Calculated properties

PET-OMat-S (machine-learned potential) predicts that Bi1 Ge1 Sb1 Se4 (#119) (remark: without LO-TO splitting) has a highest zone-center phonon frequency of 143 cm⁻¹.
SevenNet-l3i5 (machine-learned potential) predicts that ordered IrGe$_{0.5}$Si$_{0.5}$ (#31) (remark: without LO-TO splitting) has a highest zone-center phonon frequency of 389 cm⁻¹.
DFT-PBE predicts that Ge4 In1 La4 Sn1 (#83) (remark: without LO-TO splitting) has a highest zone-center phonon frequency of 204 cm⁻¹.
DFT-PBE predicts that cubic niobium(IV) carbide (remark: without LO-TO splitting) has a highest zone-center phonon frequency of 518 cm⁻¹. Experiment gives it a zone-centre TO phonon of 17 THz (zone-centre optical mode, TO and LO not distinguished).
MACE-MPA-0 (machine-learned potential) gives As3 Cu1 Zn4 (#187) (remark: doubtful: it relaxed to a cell whose proportions differ from the given one's by over 8%; without LO-TO splitting) a highest zone-center phonon frequency of 190 cm⁻¹.
PET-OMat-S (machine-learned potential) gives cubic rubidium lead triiodide (#221) (remark: without LO-TO splitting) a highest zone-center phonon frequency of 66 cm⁻¹.
DFT (LDA) gives a 2D slab of antimony tritelluride (+1.6% uniaxial strain along a shortest lattice vector, other dimensions held) (remark: without LO-TO splitting) a highest zone-center phonon frequency of 180 cm⁻¹.
PBE+D3(BJ) predicts that ordered InSe$_{0.5}$S$_{0.5}$ (#160) (remark: without LO-TO splitting) has a highest zone-center phonon frequency of 263 cm⁻¹.
DFT-PBE gives Ge3 Mg1 O6 Zn2 (#156) (remark: without LO-TO splitting) a highest zone-center phonon frequency of 661 cm⁻¹.
DFT-PBEsol gives Mg2AsCl (R3m) (on the lattice of Mg2PCl) (remark: without LO-TO splitting) a highest zone-center phonon frequency of 364 cm⁻¹.
PET-MAD-S 1.6 (machine-learned potential) gives F4 I1 N1 Sn2 (#47) (remark: without LO-TO splitting) a highest zone-center phonon frequency of 789 cm⁻¹.
PET-OMAD-S (machine-learned potential) gives PbHgS2 (R-3m) (remark: without LO-TO splitting) a highest zone-center phonon frequency of 226 cm⁻¹.
DFT-PBE gives fluorite-type SnO2 (Fm-3m) (remark: without LO-TO splitting) a highest zone-center phonon frequency of 502 cm⁻¹. In experiments on SnO2 (rutile, P42/mnm), the highest zone-centre phonon is 779.5 cm⁻¹ (powder, 80 K, Raman spectroscopy).
DFT (LDA) gives Ba2 O6 Sb1 Ta1 (#225) (remark: without LO-TO splitting) a highest zone-center phonon frequency of 801 cm⁻¹.
DFT-PBEsol gives C3 Mo2 Si1 Zr2 (#186) (remark: without LO-TO splitting) a highest zone-center phonon frequency of 649 cm⁻¹.
DFT-PBEsol predicts that Lu1 O7 Sc1 Si2 (#5) (remark: without LO-TO splitting) has a highest zone-center phonon frequency of 1097 cm⁻¹.